Mg₂Hf₂Zr (No. 139) by r2SCAN → volume 22 Å³/atom
Pd2Ge (P63/mmc) by PET-OMat-S (machine-learned potential) → volume 15 Å³/atom
SrMg₂PbTe₄ (No. 10) by PBEsol → calculated smallest direct gap 1.367 eV
Mn3Ge (Pm-3m), -3% uniaxial strain along [001] by LDA → density of states within about 0.2 eV of the Fermi level 1.173 states/eV per atom, mean Fermi velocity 1.892 10⁵ m/s, spin polarisation near the Fermi level 62.79 %, largest spin moment on one atom 1.579 μB [expt.: unstrained Mn3Ge (hexagonal, breathing kagome, P63/mmc): ordered moment = 2.2 μB (for Mn, 10 K, polarized neutron diffraction)]
CTe₂ (No. 72) by HSE06+D3(BJ) → bulk modulus 9 GPa
cubic SrVO₃ (No. 221), +2.25% shear deformation between [110] and [001] by r2SCAN → calculated band gap 0.0 eV
MgCdAgInS₄ (No. 8), +1.8% shear deformation between [001] and [010] by HSEsol → onset of strong absorption (10 per μm) 3.751 eV, reflectance at 589 nm 17.20 %, refractive index at 589 nm 2.408, extinction coefficient at 589 nm 0.139, refractive index at 193 nm 2.366, extinction coefficient at 193 nm 1.401
Ag₂AlSbSe₄ (No. 67) by PBEsol → volume 21 Å³/atom
Li2PbSn (F-43m) by r2SCAN → formation energy -0.2 eV/atom
Ta₂In₃ (No. 83) by MACE-MPA-0 (machine-learned potential) → formation energy 0.3 eV/atom
Zn₃CuS₄ (No. 215), +3% axial strain in the [111] direction by r2SCAN → lattice constant a 5.360 Å, density 4.188 g/cm³, mean distance to the nearest neighbour 2.301 Å, shortest distance from S to its first shell of neighbours 2.284 Å, longest distance from S to its first shell of neighbours 2.347 Å, mean transverse strain -0.849 %
ordered LiMg₀.₅Cd₀.₅Bi (No. 115) by PBEsol → lowest optical phonon at the zone centre (negative if imaginary) 35.52 cm⁻¹
Li₇Cu (No. 65), +1.5% shear deformation between [010] and [100] by LDA → density of states within about 0.2 eV of the Fermi level 0.394 states/eV per atom, energy relative to the unstrained cell 0.198 meV/atom, shear stress 0.276 GPa
PdNi₂InSb (No. 156) by BEEF-vdW → volume 17 Å³/atom
KBaP (No. 216) by PET-MAD-S 1.6 (machine-learned potential) → lowest optical phonon at the zone centre (negative if imaginary) 117.4 cm⁻¹
AlSnTe₃ (No. 162) by B3PW91 → calculated smallest direct gap 1.673 eV